Q: What does DFT-PBEsol give for LaSb5O12 [R-3m, No. 166] (biaxially strained by +1% in the (0001) plane) (remark: doubtful)?
A: The electron effective mass m* is 1.37 m₀.

Task: estimate the SevenNet-l3i5 (machine-learned potential) result for Cd4SSeTe2 [P4/mmm, No. 123].
Answer: bulk elastic modulus 58 GPa

Task: estimate the SevenNet-0 (machine-learned potential) result for B3Al5N8 [Pm] (remark: without LO-TO splitting).
Answer: maximum zone-center phonon frequency (no LO-TO splitting) 938 cm-1

Q: What does DFT-PBE give for ordered Ge0.2Si0.8C [I-4, No. 82]?
A: The volume per atom is 10.8 Å³/atom.

Q: What does DFT-r2SCAN give for defect chalcopyrite CdIn2Te4 [I-4]?
A: The minimum optical phonon frequency ω_min at the Γ point (imaginary modes negative) is 46.74 cm-1, the direction-averaged optical dielectric constant is 8.202 and the long-wavelength index of refraction (isotropic average) is 2.864.

Task: estimate the PET-OMat-S (machine-learned potential) result for Ge2N2O [Cmc21, No. 36] (biaxially strained by -0.8% in the (001) plane).
Answer: E(ε) − E(0) 0.683 meV atom⁻¹ and mean in-plane normal stress in the tension-positive convention -0.959 GPa

Q: What does DFT-PBEsol give for TaVN2 [P4/mmm]?
A: The formation enthalpy is -1.15 eV atom⁻¹.

Task: estimate the DFT (LDA) result for the La-Sc-Cr compound La2ScCr [Pmm2, No. 25].
Answer: mass per unit volume 6.492 g/cm3, mean NN distance 3.054 Å, unit-cell edge length a 3.281 Å, lattice parameter b 5.024 Å, unit-cell edge length c 5.815 Å and average distance from the Cr site to its 12 nearest neighbors 3.212 Å

Q: What does PET-MAD-S 1.6 (machine-learned potential) give for Mo4Cr4CN7 [P3m1] (+1.6% biaxial strain in the (0001) plane)?
A: The volume per atom is 9.4 Å³/atom.

Task: estimate the PBE+D3(BJ) result for stannite Cu2ZnGeTe4 (biaxially strained by -1% in the (100) plane).
Answer: E(ε) − E(0) 1.109 meV atom⁻¹ and mean in-plane normal stress in the tension-positive convention -0.668 GPa

Task: estimate the DFT-PBE result for diamond-cubic Ge [Fd-3m].
Answer: near-Fermi-level density of states (DOS, window half-width ≈ 0.2 eV) 0.028 states/eV per atom

Q: What does SevenNet-l3i5+D3(BJ) (machine-learned potential) give for Mg2In2O5 (magnesium indium oxide) [C2/m, No. 12]?
A: The formation enthalpy is -2.07 eV atom⁻¹.

Task: estimate the PET-OMAD-S (machine-learned potential) result for AuCu2I3 [P3m1].
Answer: formation enthalpy -0.15 eV atom⁻¹

Q: What does PET-MAD-S 1.6 (machine-learned potential) give for ZnSnO3 [R-3] (on the lattice of ZnGeO3)?
A: The Hill shear modulus is 74.97 GPa, the modulus of elasticity (Hill average) is 208.5 GPa, the elastic constant C11 is 470.4 GPa, the elastic constant C12 is 323.0 GPa, the elastic constant C13 is 255.3 GPa and the elastic constant C33 is 341.6 GPa.

Q: What does DFT-PBE give for the Pt-Cd-Ga compound Pt3Cd3Ga2 [Pm, No. 6]?
A: The volume per atom is 20.0 Å³/atom.

Task: estimate the DFT-r2SCAN result for the Ir-Al compound IrAl [Pnma, No. 62].
Answer: near-Fermi-level density of states (DOS, window half-width ≈ 0.2 eV) 0.433 states/eV per atom

Task: estimate the HSE06@PBE result for a sheet of SnSe2 (tin selenide) (biaxial strain ε_∥ = +0.5%).
Answer: calculated band gap E_g 1.42 eV

Q: What does PBE0 give for ordered Sn0.25Si0.75 [P-4m2, No. 115] (biaxially strained by -3% in the (001) plane)?
A: The calculated smallest direct gap is 1.890 eV.

Q: What does DFT-HSE06 give for cattierite (CoS2)?
A: The total magnetic moment per atom is 0.33 μ_B/atom.
Experimentally, it has a saturation moment per atom of 0.27 μB (pyrite, given as unpaired electrons per Co, saturation magnetization).

Q: What does DFT (LDA) give for Ba2F2ClI [P4mm] (+0.5% uniaxial strain along [110])?
A: The calculated band gap E_g is 4.57 eV.

Q: What does DFT (LDA) give for Ca2CuO2Cl2 [I4/mmm, No. 139] (biaxially strained by +2% in the (001) plane) (remark: doubtful)?
A: The mean in-plane normal stress in the tension-positive convention is 4.354 GPa.

Task: estimate the DFT-PBEsol result for MnP-type NiSi [Pnma] (at 15 GPa).
Answer: volume per atom 11.0 Å³/atom
Measurements on NiSi (Pnma) at ambient pressure find a volume of 12.15 Å³/atom (diffraction).

Q: What does DFT-PBE give for AsAlN2 [P3m1, No. 156] (remark: without LO-TO splitting)?
A: The maximum zone-center phonon frequency (no LO-TO splitting) is 840 cm-1.

Task: estimate the PBEsol+D3 result for PbSiCl6 [P312, No. 149].
Answer: direction-averaged hole mass m_h (harmonic mean) 2.207 m₀, elastic constant C11 22.15 GPa, elastic constant C12 21.41 GPa, elastic constant C13 2.79 GPa and elastic constant C33 23.79 GPa

Task: estimate the DFT-r2SCAN result for Co4OF6 [Ccce, No. 68].
Answer: largest local magnetic moment (spin contribution) 2.730 Bohr magnetons

Task: estimate the DFT (LDA) result for K5AgTe3 (potassium silver telluride) [P-62m, No. 189].
Answer: electron effective mass m* 0.23 m₀

Q: What does DFT-PBE give for LaAu3SiAl [P2/m, No. 10] (under uniaxial strain of -1.5% in the [100] direction)?
A: The unit-cell edge length a is 5.322 Å, the lattice parameter b is 4.486 Å, the unit-cell edge length c is 5.631 Å, the mass per unit volume is 10.89 g/cm3, the mean NN distance is 2.784 Å and the min. La–1NN distance is 3.197 Å.

Task: estimate the HSE06@PBE result for t-ZrO2.
Answer: calculated band gap E_g 6.09 eV
Experimentally, ZrO2 (P42/nmc) has a band gap of 5.8 eV (tetragonal).

Q: What does DFT-PBEsol give for W3MoSi8 [C2/m] (+1.5% biaxial strain in the (001) plane)?
A: The near-Fermi-level density of states (DOS, window half-width ≈ 0.4 eV) is 0.131 states/eV per atom, the E(ε) − E(0) is 9.588 meV atom⁻¹ and the mean in-plane normal stress in the tension-positive convention is 7.542 GPa.

Task: estimate the SevenNet-l3i5 (machine-learned potential) result for Hf2CN [R-3m, No. 166] (remark: without LO-TO splitting).
Answer: maximum zone-center phonon frequency (no LO-TO splitting) 606 cm-1

Q: What does PBE+D3(BJ) give for W2Se3Te [P3m1]?
A: The calculated smallest direct gap is 1.195 eV.

Task: estimate the rev-vdW-DF2 result for Bi2NbTe3 [P-3m1] (remark: doubtful: it relaxed to a cell whose proportions differ from the given one's by over 8%).
Answer: formation enthalpy 0.25 eV atom⁻¹